Calculated properties

r²SCAN gives orthorhombic NbO8Ti2Zr (space group #21) ((010)-plane biaxial strain: +2.4%) a magnetic moment per atom of 0.08 Bohr magnetons per atom.

GGA-PBEsol predicts that orthorhombic Ba2Cu3O7Sc (space group #47) has a mass per unit volume of 6.354 g/cc, a mean distance to the closest neighbouring atom of 2.045 Å, a unit-cell edge length a of 3.725 Å, a lattice constant b of 3.824 Å, a cell length c of 11.42 Å and a ⟨d_NN⟩ (Sc site, 8-fold coordination) of 2.290 Å.

r²SCAN gives orthorhombic cobalt monoboride (CoB) (space group #62) a cell volume per atom of 7.6 Å^3/atom. In experiments on CoB (Pnma), the volume is 7.86 Å³/atom (diffraction).

r²SCAN gives CoWP (space group Pnma) (-1% uniaxial strain along [010]) a cell volume per atom of 11.9 Å^3/atom.

r²SCAN gives tetragonal Pb2SSe2Sn2Te (space group #123) ((100)-plane biaxial strain: -0.75%) a cell length c of 36.59 Å, a mass per unit volume of 6.969 g/cc, a mean distance to the closest neighbouring atom of 3.000 Å, a shortest Pb–neighbor distance in the first coordination shell of 2.882 Å, a maximum distance from Pb to its first-shell neighbors of 3.198 Å and a lattice strain perpendicular to the (100) planes of 0.537 %.

GGA-PBE gives hexagonal Hf3Ru2 (space group #176) a polycrystalline shear modulus in the Voigt-Reuss-Hill approximation of 32.42 GPa, a Young's modulus (Voigt–Reuss–Hill average) of 90.56 GPa, a stiffness matrix element C11 of 184.4 GPa, a stiffness matrix element C12 of 136.1 GPa, a stiffness matrix element C13 of 111.4 GPa and a stiffness matrix element C33 of 228.2 GPa.

HSE predicts that WMoSeSTe2 (space group P3m1) (+0.8% uniaxial strain along [11-20]) has a calculated smallest direct gap of 1.270 eV.

GW (G0W0@PBE) gives cubic strontium difluoride a calculated E_g of 10.20 eV.

PET-OMAD-S (machine-learned potential) gives rhombohedral C5Nb3Ta2 (space group #166) a formation energy per atom of -0.66 eV atom⁻¹.

r²SCAN gives cubic MgNa3Se4Y (space group #215) a formation energy per atom of -1.35 eV atom⁻¹.

r²SCAN predicts that tetragonal CMo2NTi2 (space group #119) has a cell volume per atom of 12.6 Å^3/atom.

rigid-ion Morse (force field) gives orthorhombic GeO6Si2 (space group #21) ((001)-plane biaxial strain: -1.2%) a cell volume per atom of 14.7 Å^3/atom.